DFT results

| formula | space group | theory | Poisson's ratio (Hill average) | longitudinal speed of sound in a polycrystal [km/s] | transverse speed of sound in a polycrystal [km/s] | elastic Debye temperature [K] | expt. |
|---|---|---|---|---|---|---|---|
| cubic Laves phase lanthanum dialuminide | Fd-3m | PBEsol | 0.224 | 5.284 | 3.153 | 371.8 | Debye temperature = 352 K (calorimetric, low-temperature heat capacity) |